YAuZn4 (#191), substitutional Ag on the Au site (Ag_Au), with 16.7% silver by r2SCAN -> density of states within about 0.4 eV of the Fermi level 0.368 states/eV per atom
2-manganese tetraphosphide(010) slab, slab thickness = 16.1 Å by MACE-MPA-0 (machine-learned potential) -> surface energy 0.76 J/m2
PtIrSi2 (Pmn21) by PBEsol -> density of states within about 0.4 eV of the Fermi level 0.149 states/eV per atom
NaCuO (#139), neutral vacant Cu site (Va_Cu), 36-atom host supercell by PBE+D3(BJ) -> net spin moment of the cell 0.984 μB, largest spin moment on one atom 0.159 μB
NbSn2(010) slab (#70), slab thickness = 7.4 Å by r2SCAN -> density of states within about 0.2 eV of the Fermi level 0.630 states/eV per atom
CdZn2Te3 (P3m1), (11-20) surface, 4.5 Å film by PBE -> electron affinity 3.28 eV
HfNbO4 (#88) by PBE -> volume 11.3 Å³/atom
GaS (gallium(II) sulfide) (#186), sheet, 3 layers thick by HSE06@PBE -> electron affinity 3.70 eV
Ga5P2As3(100) slab (#44), slab thickness = 5.9 Å by PBEsol -> electron affinity 4.95 eV
GaN (gallium nitride) by r2SCAN -> calculated band gap 2.52 eV; vs expt.: band gap = 3.4 eV (2H)
zinc-blende titanium carbide (#216) by SCAN -> calculated widest gap near the Fermi level 0.666 eV, calculated gap between filled and empty levels 0.666 eV
InGaAs2 (#156) by PBEsol -> lattice constant a 4.141 Å, lattice constant c 20.57 Å
Si2CGe (#160), neutral vacant Ge site (Va_Ge) (site 1 of 2), 32-atom host supercell by PBE -> density of states within about 0.4 eV of the Fermi level 0.196 states/eV per atom
GaAlNAs(11-20) slab (#156), slab thickness = 3.5 Å by PBEsol -> ionization energy 5.39 eV
Li4C2PN3 (#38) by PBEsol (remark: doubtful) -> hole mass (harmonic mean over directions) 0.654 m_e
Mg2LaNi (Cmcm), Pd substituting for Ni, 25% Pd by r2SCAN -> lattice constant a 4.298 Å, lattice constant b 10.20 Å, lattice constant c 8.254 Å, mean distance from the doped site to its 9 nearest neighbours 2.894 Å, change in volume per atom 1.806 %
wurtzite silicon carbide, neutral vacant Si site (Va_Si), 48-atom host supercell by PBE -> mean outward shift of the defect site's first shell of neighbours 0.172 Å, largest shift of a host atom 0.181 Å
GaAlO3(0001) slab (#148), slab thickness = 17.7 Å by PBE -> electron affinity 2.74 eV
Y3ScIn2N6 (#47), neutral vacant N site (Va_N) (next to 4 In and 2 Y), 24-atom cell, μ_i = μ_i(pure element) by PET-OMat-S+D3(BJ) (machine-learned potential) -> formation energy 1.38 eV
In2GaAsP2(010) slab (#9), slab thickness = 6.2 Å by r2SCAN -> electron affinity 4.68 eV
SnGe2SeTe2(11-20) slab (#156), slab thickness = 8.3 Å by rSCAN (remark: doubtful: it includes the strain energy of another functional's geometry) -> surface energy 0.20 J/m2
HfCoNiSi2 (#119), neutral Ni on the Co site (Ni_Co), 25-atom cell, μ_i = μ_i(pure element) by r2SCAN (remark: doubtful: it includes the strain energy of another functional's geometry) -> formation energy -0.20 eV
ScY2AlO6 (P-6m2), (11-20) surface, 3.5 Å film by PBE -> ionization energy 5.91 eV
Pt2SSe2Te (Cm), (010) surface, 3.8 Å film by PBE -> ionization energy 4.85 eV
SnSiO4 (C2221) by r2SCAN -> calculated widest gap near the Fermi level 3.541 eV, calculated gap between filled and empty levels 3.541 eV
InGa3P3Sb (#1) by PBEsol+D3(BJ) -> mean electron effective mass 0.07 m_e
Sn2GeC (P-4m2) by PBEsol (remark: doubtful: it includes the strain energy of another functional's geometry) -> energy of mixing from SnC and SnGe in the F-43m structure 238.2 meV/atom
Ba2ZrSnO6 (#87), neutral interstitial Cu (Cu_i), 30-atom host supercell by PBE -> largest shift of a host atom 0.997 Å
Mo4S5SeTe2 (Cm), sheet, 1 layer by r2SCAN+D3(BJ) -> formation energy -0.72 eV/atom
In3GaSe4 (#8), sheet, 2 layers thick by HSE06@PBE (remark: doubtful) -> ionization energy 5.90 eV
Li3Al2, (10-11) film, film thickness ~11 Å, {411}-oriented with respect to the parent cubic axes, Cd in place of the outermost Li by revPBE -> density of states within about 0.2 eV of the Fermi level 0.239 states/eV per atom
CrSiTe3 (chromium silicon telluride) (#148), sheet, 3 layers thick by PBE -> calculated band gap 0.60 eV; vs expt.: bulk CrSiTe3 (layered rhombohedral R-3): band gap = 0.4 eV (single crystal, 300 K, UV-visible absorption)